Calculated properties

PET-OMAD-S (machine-learned potential) gives CaAg2SiS3Se in P1 (remark: without LO-TO splitting) a top zone-centre optical mode of 500 cm-1. r2SCAN meta-GGA gives Ca2Rh3Sb in R-3m a D_calc of 7.424 g/cm3, an average nearest-neighbor distance of 2.779 Å, a unit-cell edge length a of 5.627 Å, a c of 12.49 Å and a ⟨d_NN⟩ (Sb site, 6-fold coordination) of 2.641 Å. MACE-MPA-0 (machine-learned potential) gives pyrochlore Lu2V2O7 in Fd-3m ([110] axis strained uniaxially by -2.4%) a lowest optical phonon frequency at Γ (imaginary shown as negative) of 41.36 cm-1. r2SCAN meta-GGA gives Pt6SnPb5 in R32 (under biaxial strain of -2.25% in the (0001) plane, other dimensions fixed) (remark: without LO-TO splitting) a top zone-centre optical mode of 180 cm-1. PET-OMat-S (machine-learned potential) predicts that Al3B4N7 in R3m has an elastic stiffness c44 of 142.0 GPa, a Poisson's ratio (Hill) of 0.234, a theoretical Vickers hardness (H_v, empirical model) of 25.05 GPa, an isotropic aggregate V_P of 12.02 km/s, a shear sound speed (polycrystalline) of 7.085 km/s and a Debye temperature from elastic wave velocities of 1170 K. HSE06 hybrid DFT gives Ba4MgCd in P4/mmm a calculated electronic band gap of 0.00 eV. TM predicts that ScGaAl2N4 in Cmmm ([100] axis strained uniaxially by -1.2%) has a volume of 9.4 A^3/atom. MACE-MPA-0 (machine-learned potential) gives Y2SbO2 in I4/mmm (remark: without LO-TO splitting) a top zone-centre optical mode of 508 cm-1. As measured, unstrained Nb3In (Pm-3n) has a volume of 18.64 Å³/atom (diffraction). r²SCAN+SOC predicts that A15 Nb3In (-0.5% (110) biaxial strain) has a volume of 18.7 A^3/atom. In the lab, unstrained SiC (6-layer polytype, P63mc) shows a volume of 10.36 Å³/atom (diffraction). r2SCAN meta-GGA gives 6H-SiC (+0.5% (10-10) biaxial strain) a volume of 10.4 A^3/atom. rVV10 gives Mn3VSe8 in P-3m1 a compression modulus of 39 GPa. r2SCAN meta-GGA gives YCuNiP2 in I-4m2 a D_calc of 6.239 g/cm3, an average nearest-neighbor distance of 2.439 Å, a unit-cell edge length a of 3.871 Å, a c of 9.702 Å and a ⟨d_NN⟩ (Y site, 16-fold coordination) of 3.041 Å.